First-principles data

| Formula | Symmetry | System | expt. | Theory | Remark | Theoretical E$_{gap}$ [eV] |
|---|---|---|---|---|---|---|
| β-PbF$_2$ | - | - | band gap = 5.0 eV (cubic) | r2SCAN, corrected for spin-orbit coupling | - | 4.52 |
| alpha-CsCl | Pm-3m | - | band gap = 8.3 eV (CsCl type, mostly low-temperature values) | DFT-HSE06 | - | 6.41 |
| rhombohedral TlBiTe$_2$ | R-3m | on the r2SCAN+rVV10 structure | - | PBE0 | - | 1.16 |
| covellite CuS | P6$_3$/mmc | on the r2SCAN structure | - | HLE17 | - | 0.00 |
| monoclinic SrHI$_3$O$_9$ | P2$_1$/c | on the r2SCAN structure | - | DFT-HSE06 | - | 4.59 |
| monoclinic As$_2$Te$_3$ | - | - | band gap = 1.0 eV (monoclinic, 0 K) | r2SCAN0 | - | 1.17 |
| hexagonal CuSe | - | on the r2SCAN structure | - | HISS | - | 0.00 |
| hexagonal InGaO$_3$ | - | on the r2SCAN structure | InGaO3 (β-Ga2O3 type, C2/m): band gap = 3.3 eV (approximate) | G0W0@r2SCAN | - | 3.65 |
| trigonal Cs$_3$Sb$_2$Br$_9$ | P-3m1 | on the r2SCAN+rVV10 structure | optical gap = 2.3 eV (trigonal) | evGW0 | - | 3.33 |
| tetragonal Na$_2$ZnGe$_2$Se$_6$ | I4/mcm | - | Na2ZnGe2Se6 (tetragonal): band gap = 2.36 eV | DFT-HSE06 | - | 2.43 |
| rhombohedral AgTaO$_3$ | R3c | on the r2SCAN structure | - | DFT-HSE06 | - | 3.41 |
| monoclinic Sr$_2$CaWO$_6$ | - | on the r2SCAN structure | band gap = 3.51 eV (double perovskite, powder, optical gap quoted from earlier work) | B3LYP | - | 4.98 |
| cubic Mn$_5$Si$_3$O$_{12}$ | Ia-3d | - | - | r2SCANh | - | 2.09 |
| tetragonal Ca$_{12}$Al$_{14}$O$_{33}$ | I-4 | - | Ca12Al14O33 (I-43d): band gap = 6.5 eV (undoped insulator, to cage conduction band) | DFT-HSE06 | - | 3.23 |
| orthorhombic Ba$_3$Ho$_2$P$_4$S$_{16}$ | Pbcn | on the r2SCAN structure | - | DFT-HSE06 | 4f levels left out | 3.41 |
| antifluorite Na$_2$O | - | - | - | vdW-DF-cx | - | 2.01 |